First-principles data

r²SCAN predicts that a cadmium-on-copper substitution in W2CoPt4Cu [Pmmm] (site fraction 1/4) has a lattice parameter a of 3.857 Å, a cell parameter along the b axis of 3.865 Å, a unit-cell parameter c of 7.862 Å, an average distance from the dopant site to its 12 nearest neighbors of 2.825 Å and a volumetric strain based on volume per atom of 1.577 %.
r²SCAN predicts that a cadmium-on-vanadium substitution in VTaO4 [I-4m2] (site fraction 1/5) has a lattice parameter a of 3.910 Å, a unit-cell parameter c of 9.880 Å, an average distance from the dopant site to its 6 nearest neighbors of 2.235 Å and a volumetric strain based on volume per atom of 3.721 %.
r²SCAN predicts that a copper-on-zinc substitution (site 5 of 5) in MgZn7SSe7 [Cm] (doped with 14.3% copper) has a lattice parameter a of 11.23 Å, a cell parameter along the b axis of 7.983 Å, a unit-cell parameter c of 9.763 Å, an average distance from the dopant site to its 4 nearest neighbors of 2.385 Å and a volumetric strain based on volume per atom of -1.346 %.
Measurements on Nb3SnS6 (P6322) find a = 5.778, c = 14.394 Å (single crystal, single-crystal X-ray diffraction). r²SCAN predicts that Nb3SnS6 [P6322] has a lattice parameter a of 5.831 Å and a unit-cell parameter c of 14.46 Å.
r²SCAN gives a germanium-on-phosphorus substitution in LaPS [Pnma] (site fraction 1/8) a lattice parameter a of 5.763 Å, a cell parameter along the b axis of 5.657 Å, a unit-cell parameter c of 17.33 Å, an average distance from the dopant site to its 2 nearest neighbors of 2.363 Å and a volumetric strain based on volume per atom of 0.765 %.
PBEsol predicts that Fe2Pt3Ni [P4/mmm] has a lattice parameter a of 2.679 Å, a unit-cell parameter c of 11.04 Å, a mass per unit volume of 15.83 g/cc, a nearest-neighbor distance averaged over all atoms of 2.637 Å and a smallest interatomic separation of 2.630 Å.
r²SCAN gives Ca4YSe5 [I4/m] a lattice parameter a of 9.303 Å, a unit-cell parameter c of 5.877 Å, a mass per unit volume of 4.205 g/cc, a nearest-neighbor distance averaged over all atoms of 2.919 Å and a smallest interatomic separation of 2.900 Å.
r²SCAN predicts that LaNi4B [P-31m] has a lattice parameter a of 5.074 Å and a unit-cell parameter c of 6.932 Å.
r²SCAN gives PdCu4Sb [F-43m] a lattice parameter a of 6.917 Å.
PBEsol gives a (100) thin film of HfZrSn2S8 (~12 Å thick) a lattice parameter a of 8.048 Å, a cell parameter along the b axis of 8.317 Å, a nearest-neighbor distance averaged over all atoms of 2.450 Å and a vertical height h between the lowest and highest atoms of 11.60 Å.
r²SCAN gives an indium-on-iridium substitution (site 3 of 3) in RuIr3 [C2/m] (site fraction 1/24) a lattice parameter a of 5.431 Å, a cell parameter along the b axis of 5.428 Å, a unit-cell parameter c of 8.157 Å, an average distance from the dopant site to its 12 nearest neighbors of 2.775 Å and a volumetric strain based on volume per atom of 1.107 %.
r²SCAN predicts that CaIrGa4 [Pmma] has a lattice parameter a of 7.868 Å, a cell parameter along the b axis of 4.011 Å and a unit-cell parameter c of 6.944 Å.
PBEsol predicts that Ca2Rh2Sb [C2/c] has a lattice parameter a of 9.859 Å, a cell parameter along the b axis of 5.651 Å, a unit-cell parameter c of 7.885 Å, a mass per unit volume of 6.327 g/cc, a nearest-neighbor distance averaged over all atoms of 2.773 Å and a lattice parameter β (conventional cell) of 103.0 °.
r2SCAN+rVV10 gives Nb2W2S5Se3 [Cm] a lattice parameter a of 25.78 Å, a cell parameter along the b axis of 3.304 Å and a unit-cell parameter c of 5.721 Å.
r²SCAN gives Y2AgCu4Ga3 [C222] a lattice parameter a of 5.801 Å, a cell parameter along the b axis of 5.809 Å and a unit-cell parameter c of 10.22 Å.
r²SCAN predicts that TaRh [P4/nmm] has a lattice parameter a of 3.258 Å and a unit-cell parameter c of 6.038 Å.
r²SCAN gives Ba3Sc2ZrO9 [P-3m1] a lattice parameter a of 5.921 Å and a unit-cell parameter c of 7.266 Å.
PBEsol predicts that Pt substituting for Ni in CoNi2Cu3Al6 [Cmmm] (1 in 4) has a lattice parameter a of 5.928 Å, a cell parameter along the b axis of 17.35 Å, a unit-cell parameter c of 2.899 Å, an average distance from the dopant site to its 8 nearest neighbors of 2.576 Å and a volumetric strain based on volume per atom of 1.968 %.
r²SCAN gives a lead-on-niobium substitution in Nb2C [P-3m1] (site fraction 1/18) a lattice parameter a of 3.143 Å, a unit-cell parameter c of 5.026 Å, an average distance from the dopant site to its 3 nearest neighbors of 2.545 Å and a volumetric strain based on volume per atom of 1.573 %.
r²SCAN predicts that Sr3CaF8 [I4/mmm] has a lattice parameter a of 5.707 Å and a unit-cell parameter c of 11.40 Å.
r2SCAN+D3(BJ) gives a nitrogen-on-oxygen substitution (2-fold site) in CuSO3 [C2/m] (site fraction 1/18) a lattice parameter a of 6.466 Å, a cell parameter along the b axis of 6.953 Å, a unit-cell parameter c of 6.641 Å, a mean dopant–nearest-neighbour distance of 1.509 Å and a volumetric strain based on volume per atom of -0.021 %.
HSE06 predicts that a tellurium-on-chlorine substitution (site 1 of 2) in CuGaCl2I2 [P1] (site fraction 1/12) has a lattice parameter a of 6.363 Å, a cell parameter along the b axis of 6.357 Å, a unit-cell parameter c of 6.692 Å, an average distance from the dopant site to its 2 nearest neighbors of 2.526 Å and a volumetric strain based on volume per atom of 0.351 %.
Experiment gives BaCrO4 (orthorhombic, Pnma) a density of 4.5 g/cm³ (298 K). HSE06 gives BaCrO4 [Cmcm] a lattice parameter a of 7.834 Å, a cell parameter along the b axis of 6.920 Å, a unit-cell parameter c of 7.991 Å, a mass per unit volume of 3.884 g/cc, a nearest-neighbor distance averaged over all atoms of 1.810 Å and a smallest interatomic separation of 1.630 Å.
r2SCAN+rVV10 gives a chlorine-on-selenium substitution (site 1 of 2) in Nb2MoSe2Te4 [P3m1] (site fraction 1/8) a lattice parameter a of 3.546 Å, a unit-cell parameter c of 21.26 Å, an average distance from the dopant site to its 3 nearest neighbors of 2.566 Å and a volumetric strain based on volume per atom of 0.105 %.